Simulation summary

Within DFT (PBE), tetragonal Sr₃Ti₂HfO₉ (P4/mmm) (+2.25% (001) biaxial strain) is found to have an atomic volume of 13.4 Å^3/atom.
Within PET-OMat-S (machine-learned potential), trigonal C₂Si (P3m1) is found to have an atomic volume of 9.0 Å^3/atom.
Within DFT (PBEsol), Zr2Nb3C2N3 (R3m) (at 6 GPa) is found to have an atomic volume of 11.0 Å^3/atom.
tetragonal ZrO₂ (P4₂/nmc) was studied in DFT (PBEsol), where its atomic volume equals 11.1 Å^3/atom. In the lab, ZrO2 (P42/nmc) shows a volume of 11.13 Å³/atom (diffraction).
Within DFT (PBE), orthorhombic ordered Ge₀.₅Si₀.₅O₂ (Imm2) is found to have an atomic volume of 19.2 Å^3/atom.
Within PET-OMat-S (machine-learned potential), orthorhombic MgNbSc₂ (Pmm2) (external pressure of 8 GPa) is found to have an atomic volume of 19.6 Å^3/atom.
orthorhombic MoSb₂ (Pnnm) was studied in WC, where its atomic volume equals 23.5 Å^3/atom.
Within rSCAN, V2NbN3 (P-6) (+1.5% biaxial strain in the (0001) plane) is found to have an atomic volume of 10.3 Å^3/atom.
Within DFT (PBEsol), monoclinic TiSn₃O₈ (C2/m) is found to have an atomic volume of 11.8 Å^3/atom.
monoclinic CoPt₂NiSi₄ (Pm) was studied in PET-OMat-S (machine-learned potential), where its atomic volume equals 13.6 Å^3/atom.
Within r2SCAN meta-GGA, orthorhombic TaTiSi₂ (Cmmm) is found to have an atomic volume of 15.1 Å^3/atom.
In5As3Sb2 (R3m) was studied in MACE-MPA-0+D3(BJ) (machine-learned potential), where its atomic volume equals 31.1 Å^3/atom.
cubic IrSn₂ (Fm3̄m) was studied in r2SCAN meta-GGA, where its atomic volume equals 21.6 Å^3/atom. Measurements on IrSn2 (Fm-3m) find a volume of 21.22 Å³/atom (diffraction).
Within DFT (PBEsol), open-framework Si (Si24) is found to have an atomic volume of 21.6 Å^3/atom. When Si (Fd-3m) is measured, the volume is 20.02 Å³/atom (298 K, diffraction).
Within PET-OMAD-S+D3(BJ) (machine-learned potential), monoclinic Al₃Ga₃As₄Sb₂ (Cm) is found to have an atomic volume of 23.9 Å^3/atom.
Within PBE+U, Fe2CoBO5 (P-1) is found to have an atomic volume of 11.3 Å^3/atom.